Calculated properties

[DFT-r2SCAN] orthorhombic YSn3 (Cmcm): E_f = -0.48 eV/atom; vs expt.: YSn3 (Pm-3m): formation enthalpy = -209.2 kJ/mol (calorimetry)
[r2SCAN+rVV10] rhombohedral InGaAsP (R3m): E_f = -0.40 eV/atom
[r2SCAN+U] orthorhombic Sr7Cu8FeO16 (Fmm2): E_f = -1.83 eV/atom
[DFT-r2SCAN] orthorhombic Fe2Co3Si (Cmmm): E_f = -0.31 eV/atom
[DFT-r2SCAN] pyrite-type PdSb2: E_f = -0.34 eV/atom
[DFT-r2SCAN] monoclinic Au8SbO4(AsO4)7 (C2): E_f = -0.78 eV/atom
[DFT-r2SCAN] orthorhombic Ti3Mo3B4 (Amm2): E_f = -0.72 eV/atom
[DFT-HSE06] Cu2HgSnSe3S (Cm): E_f = -0.40 eV/atom
[DFT-r2SCAN] tetragonal Nb4MoC4 (I4/m): E_f = -0.59 eV/atom
[r2SCAN+rVV10] orthorhombic SrCe2Cu4Ge4 (Immm): E_f = -0.54 eV/atom
[DFT-PBEsol] cubic Li2IrAl (F-43m): E_f = -0.43 eV/atom
[DFT-r2SCAN] hollandite BaRu6O12 (P4/n): E_f = -1.37 eV/atom
[DFT-r2SCAN] cubic Nb4Ga2C (F-43m): E_f = -0.49 eV/atom
[r2SCAN+rVV10] monoclinic Sc5HfN4 (C2/m): E_f = -1.77 eV/atom
[DFT-r2SCAN] monoclinic Pt4AlGe3 (Cm): E_f = -0.51 eV/atom
[r2SCAN+rVV10] monoclinic Sc3SiS2 (C2/m): E_f = -1.72 eV/atom
[r2SCAN+rVV10] triclinic (NO2)8Ir(AsF6)7F6 (P-1): E_f = -1.64 eV/atom
[r2SCAN+rVV10] cubic CO2 (Pa-3): E_f = -1.38 eV/atom
[DFT-HSE06] trigonal Ag8GaAl7O16 (P-3m1): E_f = -1.93 eV/atom
[r2SCAN+rVV10] orthorhombic LaAu (Cmcm): E_f = -0.87 eV/atom
[DFT-r2SCAN] triclinic Ca2SnGeSi2O10 (P-1): E_f = -2.75 eV/atom
[r2SCAN+rVV10] rhombohedral Sb3Te2 (R-3m): E_f = -0.05 eV/atom
[DFT-r2SCAN] orthorhombic Sc6Ru5In (Immm): E_f = -0.60 eV/atom
[DFT-r2SCAN] La3GdO6 (Ia-3): E_f = -3.68 eV/atom